## SnFeNbLi (space group F-43m, No. 216), Sn_Fe^{×} defect, supercell size: 32 atoms
r2SCAN results
remark: doubtful: the moment doesn't fit the electron count, so bands are partly filled on this k-mesh
total magnetic moment per cell: 4.519 μB
maximum spin magnetic moment on a single atom: 1.427 μB

## Eu3BaH4Cl4 (space group I4mm, No. 107)
PET-OMat-S (machine-learned potential) results
G_Hill: 18.62 GPa
Hill-averaged Young's modulus: 47.93 GPa
maximum zone-centre vibrational frequency of the computational cell: 950.1 cm⁻¹
ΔE_mix vs. P4/nmm EuHCl and P4/nmm BaHCl: 21.67 meV per atom
Poisson's ratio (Hill): 0.287
vL (polycrystal): 3.507 km/s

## bismuth indate (BiInO3) (space group Pnma, No. 62), Cd_Bi defect, substituted fraction x = 1/8
r2SCAN results
total magnetic moment per cell: 1 μB
maximum spin magnetic moment on a single atom: 0.065 μB

## WSSe (space group Pmma), sheet, 4 layers
TASK results
valence band maximum below the vacuum level: 5.01 eV

## In5NAs4 (space group I-4, No. 82), H_i^{×} defect, 30-atom supercell, referenced to the pure elements
HSE06 results
remark: doubtful: it includes the strain energy of another functional's geometry
formation energy: 0.66 eV

## BiAg2O3 (space group Pnn2, No. 34)
PBEsol+D3(BJ) results
calculated widest DOS gap near the Fermi level EF: 1.029 eV
calculated energy gap between occupied and unoccupied states: 0.562 eV
observed: band gap = 1.25 eV (orthorhombic Pnn2, ceramic, spectroscopic ellipsometry)

## Zr2FeIn, (110) film, about 9 Å thick (on the ordered crystal's own axes), with Sn for the outermost In
PBEsol results
average nearest-neighbor distance: 2.706 angstrom
out-of-plane distance between the outermost atoms: 6.839 angstrom
separation between a replacement atom and the closest atom in the rest of the thin film: 3.176 angstrom

## Cr23C6-type Fe23B6 (space group Fm-3m, No. 225)
PBEsol results
cell parameter a: 10.45 angstrom
observed: a = 10.67 Å (cubic)

## BiOsSe(010) (space group P21/c, No. 14), 16.0 Å thick film
WC results
remark: doubtful: it includes the strain energy of another functional's geometry
surface energy γ: 1.09 J/m^2

## Hg2Zn3Se5 (space group Cm), neutral Zn-on-Hg antisite (site 2 of 2), 30-atom cell
HSE06 results
calculated widest DOS gap near the Fermi level EF: 0.883 eV
calculated energy gap between occupied and unoccupied states: 0.883 eV

## Mo3WSe5Te3 (space group Pm, No. 6), V_Mo^{×} defect (site 2 of 3), 24-atom supercell, referenced to the pure elements
PET-OMat-S (machine-learned potential) results
remark: doubtful: it includes the strain energy of another functional's geometry
formation energy: 3.51 eV

## SnSr2O2S2 (space group C2/m, No. 12)
r2SCAN results
volume per atom: 20.0 Å³/atom

## Y8CP3Se3 (space group R-3m), Lu substituting for Y (6-fold site), 1 in 16
OFR2 results
density of states within about 0.4 eV of the Fermi energy: 0.479 states/eV per atom

## AlZnNi4Hf2(10-10) (space group P-3m1, No. 164), 10.5 Å thick film
PET-OMat-S (machine-learned potential) results
surface energy γ: 2.33 J/m^2

## BaCrSeO6 (space group C2)
PBEsol results
maximum spin magnetic moment on a single atom: 1.803 μB

## ZnAl3, (110) film, about 8 Å thick ({100} on the underlying cubic axes)
PBEsol results
density of states within about 0.2 eV of the Fermi energy: 0.446 states/eV per atom

## HfSnS3Te (space group P3m1), Se substituting for S (site 2 of 3), 1 in 12
BEEF-vdW results
remark: doubtful
density of states within about 0.4 eV of the Fermi energy: 0.330 states/eV per atom

## Al3In2N5(100) (space group C2, No. 5), 7.3 Å thick film
r2SCAN+D3(BJ) results
surface energy γ: 3.04 J/m^2

## TaNb5Ge4 (space group P4/m, No. 83)
SevenNet-l3i5 (machine-learned potential) results
G_Hill: 72.84 GPa
Hill-averaged Young's modulus: 190.2 GPa
elastic stiffness coefficient c11: 240.1 GPa
elastic stiffness coefficient c12: 114.4 GPa
elastic stiffness coefficient c13: 130.5 GPa
elastic stiffness coefficient c33: 233.4 GPa

## HgMnO3 (space group R-3)
LDA+U results
maximum spin magnetic moment on a single atom: 2.962 μB

## AuSn2Sb (space group R-3m), (10-10) surface, 6.1 Å film
r2SCAN results
work function: 4.31 eV

## MoYO3(100) (space group Pnma, No. 62), 8.8 Å thick film
r2SCAN results
remark: not the ground state
surface energy γ: 1.51 J/m^2

## CoTaSi (space group Pnma, No. 62), Co_Si^{×} defect, supercell size: 24 atoms
r2SCAN results
avg. 1NN radial relaxation around the defect (+ outward, − inward): -0.033 angstrom
maximum host-atom displacement Δr_max: 0.106 angstrom

## CdHg2Te3 (space group F222), (110) surface, 9.0 Å film
PBEsol results
average nearest-neighbor distance: 2.834 angstrom
distance between the top and bottom atomic planes of the slab: 8.518 angstrom
minimum interatomic distance: 2.739 angstrom

## SnAl2Te (space group I-42d, No. 122)
r2SCAN results
formation energy from the elements: -0.16 eV atom⁻¹

## GaAuMg2Sr (space group I4mm, No. 107)
TM results
density of states within about 0.2 eV of the Fermi energy: 0.642 states/eV per atom

## In4IrCa(001) (space group Pmma, No. 51), 7.4 Å thick film
LDA results
work function: 3.23 eV

## Nb4B2SnS (space group P-6m2), neutral S vacancy, 32-atom cell
PBEsol results
density of states within about 0.4 eV of the Fermi energy: 0.452 states/eV per atom

## Nb6Zn7 (space group R-3m), W substituting for Nb (15-fold site), 1 in 24
PBEsol results
density of states within about 0.4 eV of the Fermi energy: 0.654 states/eV per atom

## Cu2ZnSnS4 (space group I-42m)
r2SCAN results
G_Hill: 31.64 GPa
Hill-averaged Young's modulus: 83.46 GPa
elastic stiffness coefficient c11: 102.0 GPa
elastic stiffness coefficient c12: 66.00 GPa
elastic stiffness coefficient c13: 63.40 GPa
elastic stiffness coefficient c33: 102.6 GPa

## Ag2CsCl3 (space group Cmcm, No. 63)
r2SCAN results
conduction-band effective mass: 0.48 m₀

## BiAgOSe(101) (space group P4/nmm, No. 129), 11.0 Å thick film
HSEsol+SOC results
electron affinity: 4.58 eV